Computed values

Compound; Space group; System; experimental value; Functional; Remark; Result
Ne; P63/mmc; -; Ne (solid, Fm-3m): band gap = 21.58 eV; MS0; -; computed smallest direct gap 12.70 eV
GeS; Pmma; -; GeS (Pnma): smallest direct gap = 1.6 eV (single crystal, room-temperature absorption); r²SCAN+rVV10; doubtful: the gap is so narrow that the bands may be crossed or inverted; computed smallest direct gap 0.326 eV
cesium cadmium cobalt hydride (CsCdCoH6); P312; at 6 GPa; -; DD-r²SCANH; -; computed smallest direct gap 4.917 eV
chalcopyrite AgInSe2; -; +2.4% uniaxial strain along [001], other dimensions held; unstrained AgInSe2 (I-42d): band gap = 1.18 eV; B1WC; -; "computed smallest direct gap 0.845 eV; median energy of the optical transitions 4.811 eV"
strontium zinc arsenide (Sr2Zn2As3); C2/m; -3.6% biaxial strain in the (001) plane; -; HSE06; -; computed smallest direct gap 0.523 eV
InGaO3; P61; -; InGaO3 (β-Ga2O3 type, C2/m): band gap = 3.3 eV (approximate); HSE06; -; computed smallest direct gap 3.655 eV
AlB4P3As2; R3m; -; -; sX-LDA; -; computed smallest direct gap 2.065 eV
ZnAl2O4 spinel; Fd-3m; +1.2% biaxial strain in the (111) plane; -; GW (G0W0 from r²SCAN); -; computed smallest direct gap 6.601 eV
C12H12Te4; C2/m; at 4.5 GPa; -; rev-vdW-DF2; -; computed smallest direct gap 0.394 eV
Ca2LaYCu2Se6; Pm; -; -; HSE06; -; computed smallest direct gap 1.434 eV
CuGaO2; Pna21; -2.4% biaxial strain in the (010) plane; unstrained CuGaO2 (Pna21): band gap = 1.47 eV (powder, diffuse reflectance absorption edge); HSE06; doubtful; computed smallest direct gap 1.147 eV
InGa2Al3As6; P3m1; +1.6% uniaxial strain along [11-20]; -; optB86b-vdW; -; computed smallest direct gap 0.457 eV
rubidium vanadium nitride (RbVN2); Fd-3m; on the lattice of CsVN2; -; HSE06; -; computed smallest direct gap 1.248 eV
BaTl2Se2O8; R-3m; +1.8% shear strain between [0001] and [11-20]; -; HSE06; -; "computed smallest direct gap 5.647 eV; energy relative to the unstrained cell 0.155 meV/atom; shear stress 0.155 GPa"
ScAl2CNO; R-3m; -; -; HSE06; -; computed smallest direct gap 1.955 eV
chalcopyrite MgSiAs2; -; -3% biaxial strain in the (100) plane; unstrained MgSiAs2 (I-42d): optical gap = 1.83 eV (at an unstated temperature); r²SCAN0; -; "computed smallest direct gap 2.446 eV; median energy of the optical transitions 5.824 eV"